Simulation summary

formula, space group, theory, volume [Å³ per atom], measured
A15 Mo, -, r2SCAN meta-GGA, 15.9, Mo (Im-3m): volume 15.57 Å³/atom (diffraction)
HfTiPd2Ge4, "P4mm, #99", HSE06 hybrid DFT, 16.3, -
OsIn3, "P42/mnm, #136", r2SCAN meta-GGA, 22.8, -
Y2PTe, "R-3m, #166", PET-OMAD-S (machine-learned potential), 24.8, -
BaIn2O4, "P21/m, #11", rSCAN, 15.7, BaIn2O4 (P21/c): volume 14.68 Å³/atom (diffraction)
Na2CrF4, "P21/c, #14", DFT (PBEsol), 12.9, volume 12.92 Å³/atom (diffraction)
MnPdCo3Ni3, "Pm, #6", r2SCAN meta-GGA, 11.7, -
Sc4AsS3, Cmmm, r2SCAN meta-GGA, 18.5, -
Y3ScAl4O12, "Pm, #6", HSE06 hybrid DFT, 9.9, -
RbSmSe2, "R-3m, #166", SevenNet-0 (machine-learned potential), 32.7, "volume 31.26 Å³/atom (153 K, diffraction)"
CdMg2ZnS4, "C2, #5", r2SCAN meta-GGA, 22.4, -
Mg4CuZn, "I422, #97", r²SCAN+D3(BJ), 18.0, -
Ag2CdGeSeTe3, "Cm, #8", r2SCAN meta-GGA, 30.7, -
Cs2SrCdAs2, "P-4m2, #115", HSE06 hybrid DFT, 36.2, -
HfZr2AlN, "Cmcm, #63", MS-PBEl, 17.2, -
HfFeB4, "Cmmm, #65", DFT (PBEsol), 8.4, -